DFT results

Task: estimate the LDA result for Zn$_5$CdS$_4$Se$_2$ (P3m1, trigonal) ([0001]–[11$\bar{2}$0] shear strain: +6.75%).
Answer: energy relative to the unstrained cell 7.431 meV/atom and shear stress 1.699 GPa

Q: What does r²SCAN give for GaInPSb (P3m1, trigonal)?
A: The volume is 27 Å³/atom.

Task: estimate the HSE06+BSE result for NaAlO$_2$ (sodium aluminate) (I$\bar{4}$2d, tetragonal).
Answer: binding energy of the lowest direct exciton 0.874 eV and refractive index at 589 nm with excitons 1.697
Experiment gives NaAlO2 (Pna21) a refractive index of 1.566 (at 589 nm).

Task: estimate the PET-OMAD-S (machine-learned potential) result for ZrSi$_5$C$_6$ (R3, rhombohedral) (remark: without LO-TO splitting).
Answer: top optical phonon 855 cm-1

Q: What does LAK give for Pt$_2$TiS$_5$Se (P3m1, trigonal) (remark: doubtful: it includes the strain energy of another functional's geometry)?
A: The energy of formation is -0.8 eV/atom.

Task: estimate the PBEsol result for Fe2CrCSn (P4/mmm) (-1.5% uniaxial strain along [001]).
Answer: lowest optical phonon at the zone centre (negative if imaginary) 112.9 cm⁻¹

Task: estimate the OFR2 result for ScN (scandium nitride) (P$\bar{6}$m2, hexagonal).
Answer: volume 12 Å³/atom
In the lab, ScN (Fm-3m) shows a volume of 10.94 Å³/atom (diffraction).

Q: What does PBEsol give for Au$_2$ScSb (I4/mmm, tetragonal)?
A: The lowest optical phonon at the zone centre (negative if imaginary) is 55.43 cm⁻¹, the resistivity from phonons at 300 K (in the basal plane) is 26.66 μΩ cm, the resistivity from phonons at 300 K (along c) is 15.60 μΩ cm, the electron-phonon coupling constant λ is 0.602 and the electrons' mean free path at 300 K is 6.136 nm.

Task: estimate the r²SCAN result for La$_4$N$_2$S$_3$ (C2/c, monoclinic).
Answer: volume 24 Å³/atom

Q: What does HSE06+D3(BJ) give for 2H-tantalum disulfide (+3% [11$\bar{2}$0] uniaxial strain, lateral dimensions fixed)?
A: The lowest optical phonon at the zone centre (negative if imaginary) is 32.46 cm⁻¹.

Task: estimate the HSE06 result for AlPdPt$_2$ (P4/mbm, tetragonal).
Answer: density of states within about 0.4 eV of the Fermi level 0.454 states/eV per atom

Q: What does HSE06 give for AlSiP (P3m1, trigonal)?
A: The calculated band gap is 1.7 eV.

Task: estimate the r²SCAN result for ZrHfCS (P$\bar{6}$m2, hexagonal).
Answer: lattice constant a 3.403 Å, lattice constant c 12.11 Å, density 8.577 g/cm³ and mean distance to the nearest neighbour 2.393 Å

Task: estimate the DSH result for ZrSr$_6$Se$_8$ (Fm$\bar{3}$m, cubic) (same cell size and shape as Ca$_6$ZrSe$_8$).
Answer: calculated smallest direct gap 3.089 eV

Q: What does TPSSh give for Cd$_2$MgTe$_3$ (P3m1, trigonal)?
A: The calculated smallest direct gap is 1.816 eV.

Task: estimate the PBEsol result for SnThTl$_2$S$_4$ (P2/m, monoclinic).
Answer: bulk modulus 45 GPa

Task: estimate the LDA result for BiHf$_3$ (Pm$\bar{3}$n, cubic) (same cell size and shape as Nb$_3$Bi).
Answer: density of states within about 0.2 eV of the Fermi level 1.086 states/eV per atom

Q: What does HLE17 give for NiCu$_2$SiO$_4$ (P2/m, monoclinic) (-0.8% strain applied along the [001] axis)?
A: The calculated band gap is 1.6 eV.

Task: estimate the HSE06 result for InPb$_3$O (Pm$\bar{3}$m, cubic).
Answer: energy of formation -0.2 eV/atom

Task: estimate the HSE06 result for ZnRhIrTa (Imm2, orthorhombic).
Answer: calculated band gap 0.0 eV

Task: estimate the r2SCAN+SOC result for Al$_3$Cu$_2$Nb (P4/mmm, tetragonal).
Answer: volume 14 Å³/atom

Q: What does r2SCAN+SOC give for Cu$_2$TaZr$_3$Hf$_2$ (I4mm, tetragonal)?
A: The density of states within about 0.4 eV of the Fermi level is 0.863 states/eV per atom and the energy of mixing from HfZr2Cu and HfTa2Cu in the P4/mmm structure is 20.86 meV/atom.

Q: What does r²SCAN give for Ti$_3$Hf (P4/mmm, tetragonal)?
A: The energy of formation is 0.1 eV/atom.

Q: What does r²SCAN give for VBaF$_6$ (R$\bar{3}$m, rhombohedral) (remark: doubtful)?
A: The mean electron mass is 7.85 m_e.

Task: estimate the G0W0+BSE result for SrHN (Pnma).
Answer: refractive index at 589 nm with excitons 2.280

Task: estimate the PBEsol result for YBaF$_5$ (P4/mmm, tetragonal) ((001) plane strained biaxially by -1.5%).
Answer: static permittivity 12

Q: What does vdW-DF3-opt1 give for Hf$_2$TiS$_4$Se$_2$ (P$\bar{3}$m1, trigonal)?
A: The volume is 22 Å³/atom.

Q: What does PBEsol give for Al$_2$CuPt (Cmme, orthorhombic)?
A: The lowest optical phonon at the zone centre (negative if imaginary) is 88.48 cm⁻¹, the electron-phonon coupling constant λ is 0.272 and the electrons' mean free path at 300 K is 14.55 nm.

Task: estimate the PBEsol result for AuLaOS (Cmme, orthorhombic).
Answer: calculated smallest direct gap 0.904 eV

Q: What does r2SCAN+D3(BJ)-ATM give for Sn$_2$Ir$_3$Ti$_3$Li$_3$Si (Imm2, orthorhombic)?
A: The mean electronic relative permittivity is 17.45 and the long-wavelength refractive index (mean over directions) is 4.177.

Q: What does PET-OMat-S (machine-learned potential) give for LaOsSi3 (I4mm) (-1% biaxial strain in the (001) plane)?
A: The volume is 18 Å³/atom.

Task: estimate the rVV10 result for Ag$_2$TeI$_6$ (R$\bar{3}$, rhombohedral).
Answer: lowest optical phonon at the zone centre (negative if imaginary) 21.69 cm⁻¹